crystal & symmetry & case & theory & remark & result & experimental value \\
\hline
chalcopyrite CuGaS2 & I-42d & - & HSE06 & - & N$_{v}$*K* for holes (HSE06) 1.0; smallest principal hole effective mass (HSE06) 0.68 mₑ; HSE06 hole effective mass along the heaviest direction 0.98 mₑ; minimum vertical separation between the two highest valence bands near the VBM (HSE06) 0.06 eV; assured hole Fermi surface complexity factor (HSE06) 1.0; assured valence-band density of states effective mass at the HSE06 level 0.88 mₑ & - \\
thorium manganese phosphide Th$_{2}$Mn$_{12}$P$_{7}$ & P-6 & (21-30) slab & r2SCAN & - & surface energy per unit area 1.54 J m-2 & - \\
wurtzite indium arsenide & P6$_{3}$mc & point defect Mg$_\text{i}$ & a hydrogen-like model (on r2SCAN+rVV10's band mass) & a hydrogen-like estimate & donor ionisation energy (E$_{C}$ − E$_{D}$) 0.00 eV; depth of the defect's deepest level from the nearer band edge 0.01 eV & - \\
YCrO3 & Pnma & (121) surface & HSE06, as a correction to r2SCAN & about 0.3 eV less on a face of like energy & EA (HSE06) 2.25 eV; ionisation energy calculated with HSE06 6.68 eV & - \\
GaNb3O9 & C2/c & - & r2SCAN & - & volume 15.9 A^3/atom & - \\
actinium aluminum selenide Ac$_{3}$AlSe$_{6}$ & Cmc2$_{1}$ & - & r2SCAN+rVV10 & - & bulk modulus B$_{0}$ 50 GPa & - \\
BeSiP2 & I-42d & no spin & r2SCAN & - & volume 16.7 A^3/atom & - \\
Ac5Te7 & C2/m & (101) surface & r2SCAN+rVV10 & - & surface energy per unit area 0.54 J m-2 & - \\
niobium telluride Nb$_{3}$Te$_{2}$ & C2/m & - & r2SCAN+rVV10 & - & volumetric mass density 8.47 g/cm3; E$_{hull}$ (compound itself excluded from the hull) 90 meV atom⁻¹; E$_{coh}$ 5.40 eV atom⁻¹; electronic DOS g(E$_{F}$) 0.63 per eV per atom & - \\
MAX-phase Cr$_{2}$GaN & - & - & r2SCAN & - & largest atomic magnetic moment 2.20 μB; net magnetization 0.00 T; abs((N_↑ − N_↓)/(N_↑ + N_↓)) at E$_{F}$ 0.00 %; E(lowest non-FM order) − E(FM) -158 meV per magnetic atom & ordered moment 1.56 μB (for Cr, 6 K, neutron powder diffraction) \\
DyCu2Ga2 & I4/mmm & - & r2SCAN & - & formation enthalpy -0.48 eV atom⁻¹ & - \\
Pr2W3O12 & C2/c & - & HSE06 & 4f levels left out & theoretical VBM–CBM gap 5.29 eV & - \\
perovskite YGaO$_{3}$ & - & - & HSE06 & - & electron complexity factor (HSE06) 1; smallest principal electron effective mass (HSE06) 0.41 mₑ; HSE06 conduction-band effective mass in the heavy-mass direction 0.51 mₑ; minimum same-k energy spacing from the lowest conduction band to the next near the conduction band minimum in HSE06 1.85 eV; assured n-type complexity factor calculated with the HSE06 hybrid functional 1; assured electron DOS mass m$_{de}$ calculated with the HSE06 hybrid functional 0.45 mₑ & - \\
beryllium zinc tin antimonide Be$_{7}$ZnSn$_{8}$Sb$_{16}$ & I-4 & - & r2SCAN & - & magnetization M 0.00 Bohr magnetons per atom & - \\
V$_{64}$BC$_{15}$ & I-4m2 & nonmagnetic calculation & r2SCAN & - & volumetric mass density 6.06 g/cm3; E$_{coh}$ 5.48 eV atom⁻¹; electronic DOS g(E$_{F}$) 0.545 per eV per atom & - \\
K2SiS3 & P-1 & - & HSE06 & - & magnetization M 0.00 Bohr magnetons per atom & - \\